| formula | space group | case | functional | remark | result | experiment |
|---|---|---|---|---|---|---|
| SnZrS2Se2 | P3m1, No. 156 | - | PBE+D3(BJ) | - | isotropic shear modulus μ (Hill approximation) 21.54 GPa; modulus of elasticity (Hill average) 53.74 GPa; second-order elastic constant C11 117.8 GPa; second-order elastic constant C12 28.40 GPa; second-order elastic constant C13 10.75 GPa | - |
| ordered ReSe0.5Te1.5 | P3m1, No. 156 | - | DFT (PBEsol) | - | D(E) averaged from about 0.2 eV below to about 0.2 eV above E_F 0.907 states/eV per atom; spin polarization near the Fermi level 15.74 %; highest spin moment of any atom 0.542 μB | - |
| FeRhPtAl | Pmmm, No. 47 | - | DFT (PBEsol) | - | volume 14 Å^3/atom | - |
| strontium hafnate | Imma, No. 74 | -3% biaxial strain in the (001) plane | DFT (PBE) | - | calculated bandgap 3.9 eV | unstrained SrHfO3 (cubic perovskite, Pm-3m): band gap = 6.1 eV |
| V2GaO4 | Fd-3m, No. 227 | - | AM05 | - | D(E) averaged from about 0.4 eV below to about 0.4 eV above E_F 0.652 states/eV per atom | - |
| CeAuSn | P6_3mc, No. 186 | - | DFT (PBEsol) | - | volumetric mass density 10.54 g/cm³; mean NN distance 2.892 angstrom; a-axis length 4.734 angstrom; lattice parameter c 7.402 angstrom; mean distance d_avg of the 7 nearest atoms from the Au site 2.951 angstrom | a = 4.727, c = 7.716 Å (diffraction) |
| AlB3P4 | Imm2, No. 44 | - | PBE+D3(BJ) | - | volume 17 Å^3/atom | - |
| ordered Mg0.5Cd0.5S | R3m, No. 160 | +1% biaxial strain in the (0001) plane | DFT (PBE) | - | volume 25 Å^3/atom | - |
| La2CoAlO6 | P4/mmm | at 4 GPa | DFT (PBE) | - | volume 11 Å^3/atom | - |
| ordered Ge0.1Si0.9 | I-4, No. 82 | - | PET-OMat-S (machine-learned potential) | - | incompressibility 84 GPa | - |
| TaNb5As3P3 | Cm, No. 8 | - | r2SCAN meta-GGA | - | a-axis length 12.09 angstrom; lattice parameter b 3.386 angstrom; lattice parameter c 10.21 angstrom; volumetric mass density 7.978 g/cm³; mean NN distance 2.561 angstrom; lattice angle β of the conventional cell 106.4 deg | - |
| TaMoSe4 | P-6m2, No. 187 | on the lattice of TaMoS4 | DFT (PBE) | - | calculated bandgap 0.0 eV | - |
| KLiTe | P4/nmm, No. 129 | +3% biaxial strain in the (001) plane | PET-OMAD-S (machine-learned potential) | - | energy relative to the unstrained structure 5.418 meV atom⁻¹; mean in-plane stress σ_∥ (positive = tensile) 0.959 GPa | - |
| scandium aluminate | R3c, No. 161 | - | B3LYP | - | calculated E_g (direct) 7.022 eV | - |
| ordered Mg0.5Hg0.5I2 | P-4m2, No. 115 | - | r²SCAN+rVV10 | - | volume 40 Å^3/atom | - |
| tantalum nitride | P6_3mc, No. 186 | - | PET-OMAD-S (machine-learned potential) | without LO-TO splitting | maximum zone-center phonon frequency (no LO-TO splitting) 625 cm-1 | - |